Q: What does non-SCC DFTB (tight binding) give for β-N4Si3 (remark: without LO-TO splitting)?
A: The maximum zone-center phonon frequency (no LO-TO splitting) is 1150 cm^-1.
Experimentally, it has a highest zone-centre phonon of 1045 cm⁻¹ (beta, ceramic, 300 K, micro-Raman).

Task: estimate the DFT-PBEsol result for matlockite (ClFPb) in P4/nmm (-1% biaxial strain in the (100) plane) (remark: without LO-TO splitting).
Answer: maximum zone-center phonon frequency (no LO-TO splitting) 290 cm^-1